Compound; Space group; Case; lab value; Theory; Remark; Result
CO₂; P4₂/mnm; under an applied pressure of 2 GPa; -; rVV10; -; computed bandgap energy 6.29 eV
SnSi4C5; I-4m2; -; -; PET-OMAD-S (machine-learned potential); -; "c44 174.9 GPa; Poisson's ratio from the Hill-averaged bulk and shear moduli 0.202; estimated Vickers hardness (empirical correlation) 22.00 GPa; isotropic aggregate V_P 9.562 km/s; transverse acoustic velocity v_T in polycrystalline form 5.844 km/s; Debye temperature from elastic constants 855.4 K"
ScIn2AlN4; Cmmm; -3% uniaxial strain along [001]; -; PBEsol on HSE06 bands with spin–orbit coupling; -; "isotropically averaged electron mobility μ_e at 300 K 604.8 cm²/Vs; longitudinal electron mobility (parallel to stress, 300 K) 618.3 cm²/Vs; average electron mobility perpendicular to the stress at 300 K 598.0 cm²/Vs; directionally averaged hole mobility at 300 K 104.3 cm²/Vs; 300 K mobility of holes in the loading direction 200.1 cm²/Vs; mean hole mobility transverse to the applied stress at 300 K 56.36 cm²/Vs"
In₂Al₂N₃Sb; C2; -; -; r2SCAN meta-GGA; -; computed bandgap energy 0.00 eV
MgCd2HgTe4; Amm2; -; -; PET-OMat-S+D3(BJ) (machine-learned potential); without LO-TO splitting; top zone-centre optical mode 256 cm^-1
Ti₅Cu₃; Im3̄m; -; -; HSE12; -; computed bandgap energy 0.00 eV
Ba₃O₂S; P3̄m1; -; -; r2SCAN meta-GGA; without LO-TO splitting; top zone-centre optical mode 355 cm^-1
La2Al2S; R-3m; on the lattice of La2Al2Se; -; mBEEF; -; density of states N(E) averaged over approximately E_F ± 0.2 eV 0.408 states/eV per atom
HfO2; Pca21; -3% uniaxial strain along [001]; -; r2SCAN meta-GGA; -; "E_strained − E_unstrained 11.46 meV atom⁻¹; uniaxial stress (tension positive) -10.64 GPa"
LiSbSe₂; R3̄m; -; -; HSE06 hybrid DFT; -; computed minimum direct energy gap 1.041 eV
Cd4SSe2Te; I-42m; -; -; DFT (PBEsol); -; conduction-band effective mass 0.06 m_0
MgYSn2; I4/mmm; -; -; r2SCAN meta-GGA; -; bulk resistivity at room temperature 21.6 uOhm cm
CrSnO₄; P2₁3; -; -; r2SCAN meta-GGA; -; lowest zone-center optical phonon frequency (negative if imaginary) 58.88 cm^-1
Sr₂AlAsO₆; Fm3̄m; -; -; HSE06 hybrid DFT; -; lowest zone-center optical phonon frequency (negative if imaginary) 135.9 cm^-1
YAuAgAl; F4̄3m; lattice parameters set to YAuAgIn values; -; HSE06 hybrid DFT; -; "density of states N(E) averaged over approximately E_F ± 0.2 eV 0.338 states/eV per atom; average electron speed at the Fermi level 8.017 10⁵ m/s"
L10 NiFe; P4/mmm; +1.5% biaxial strain in the (110) plane, other dimensions held; unstrained NiFe (alloy, Fm-3m): saturation moment per atom 1.64 μB (magnetic induction); DFT-LDA; -; total magnetic moment per atom 1.63 Bohr magnetons per atom